DFT results

Crystal  Space group  experiment  Method  Remark  Result
CaTe2O5  Fmm2, orthorhombic  CaTe2O5 (P21/c): volume 16.87 Å³/atom (293 K, diffraction)  r²SCAN+rVV10  -  volume 14.5 Å³/atom
AuCrS2  R-3m, rhombohedral  -  r²SCAN, averaged at 300 K  -  mean hole mass 0.68 mₑ
ScNb3WSe8  P63/mmc  -  r²SCAN  -  volume 21.6 Å³/atom
Er2NiGa3  Cm  -  r²SCAN  -  density 9.04 g/cm³; energy above competing phases 25 meV/atom; states at Fermi level 0.39 per eV per atom
LiZn2  I41/amd, tetragonal  -  r²SCAN  -  volume 13.8 Å³/atom
ThAg2As2  P-3m1, trigonal  -  HSE06  -  electronic permittivity 14.56; lowest optical vibration at Γ 69 cm⁻¹; highest vibration at Γ, with the longitudinal shift 200 cm⁻¹
K2Mg8Cd9  R-3m, rhombohedral  -  r²SCAN  -  share of sunlight that a flat surface absorbs 20 %; plasmonic quality −ε1/ε2 at 350 nm 2.11; reflectance at 350 nm 76 %; transmittance of daylight through a film 10 nm thick 26 %; contrast of the reflectance between polarisations at 350 nm 3 points; ratio of the second-greatest to the greatest of the three principal plasma energies 0.99
B1 lanthanum bismuthide  -  -  PBEsol  -  product of λ and the phonons' mean square energy 12 meV²; logarithmic mean energy of the phonons that couple 10.5 meV
ZrTeCl2  Imm2, orthorhombic  -  r²SCAN+D4  -  energy of formation -1.54 eV/atom
SrBi3Te4  Pm-3m, cubic  -  r²SCAN  -  volume 34.8 Å³/atom
MgSc2O4  Pnma, orthorhombic  -  r²SCAN  -  mean mass of the heavier carrier 2.34 mₑ; ratio of the heavier carrier's mean mass to the lighter one's 1.10
Au2ZnP5  F-43m, cubic  -  a learned potential, quasi-harmonic to first order, on a structure that the potential relaxed and DFT didn't  -  thermal expansion along c at 300 K by a learned potential 13.5 10⁻⁶/K
AuAlSe2  Ibam, orthorhombic  -  r²SCAN  -  density 6.23 g/cm³; cohesive energy 3.70 eV/atom
PdAsS  Pnma, orthorhombic  -  r²SCAN  -  width of the hyperbolic range of photon energy 0.00 eV; chroma C* 10; lightness L* 62; redness a* 3; yellowness b* -10; least plasma energy over polarisations 2.48 eV
Mg2NiPd  Fm-3m  -  PBEsol  -  net moment 0.00 μB/atom
AlSiP  Imm2, orthorhombic  -  HSE06  -  theoretical band gap 1.73 eV
BaMg2Pb2  P4/nmm, tetragonal  -  r²SCAN, for the best-conducting or the mean polarisation  -  energy of the lowest plasmon for the best-conducting or the mean polarisation 10.76 eV
Ba3CaLa8Se16  P-4, tetragonal  -  r²SCAN+rVV10  -  net moment 0.00 μB/atom
Sc2TaMoC4  R-3m  -  anisotropic Eliashberg theory in PBEsol  -  superconducting temperature by anisotropic Eliashberg theory 11.9 K
Li2MgGeS4  I-4, tetragonal  -  r²SCAN  -  density 2.37 g/cm³; energy above competing phases 2 meV/atom; cohesive energy 3.77 eV/atom
LuTe3  P4/nmm  -  r²SCAN+rVV10  -  density 7.68 g/cm³; energy above competing phases 38 meV/atom; cohesive energy 3.96 eV/atom; states at Fermi level 0.20 per eV per atom
KrCl2  Ibam  -  HSE06  -  theoretical band gap 3.81 eV
Ba2Rh3Cd  R-3m, rhombohedral  -  r²SCAN  -  volume 21.6 Å³/atom
TlInSiSe4  I-4  -  r²SCAN+rVV10  -  net moment 0.00 μB/atom
W3O6(BO3)2  P2, monoclinic  -  r²SCAN  -  net moment 0.00 μB/atom
ordered Sc0.2In0.8N  Cmc21, orthorhombic  -  r²SCAN  -  volume 15.3 Å³/atom
Ca2CdWO6  R3  -  r²SCAN  -  density 5.98 g/cm³; energy above competing phases 32 meV/atom; cohesive energy 5.64 eV/atom
claudetite II (arsenic(III) oxide)  P21/c, monoclinic  size of the birefringence 0.14 (claudetite, greatest minus least index), refractive index 1.92 (claudetite, at 589 nm, anisotropic crystal)  r²SCAN with independent particles and HSE06's gap, at long wavelengths  -  long-wave birefringence by independent particles 0.061; long-wave refractive index by independent particles 1.90
cubic cesium lead triiodide  -  -  HSE06  -  theoretical band gap 1.89 eV
RbLiBeF4  F-43m  -  r²SCAN  without LO-TO splitting  top optical phonon 821 cm-1
BaBeSiO4  P31c, trigonal  -  r²SCAN+rVV10  -  density 4.40 g/cm³; energy above competing phases -9 meV/atom; cohesive energy 6.43 eV/atom
HfSeS2  Pm, monoclinic  -  HSE06 with spin-orbit coupling  -  excess of the least direct gap over the band gap by HSE06 with spin-orbit coupling 0.08 eV; narrowing of HSE06's band gap by spin-orbit coupling 0.03 eV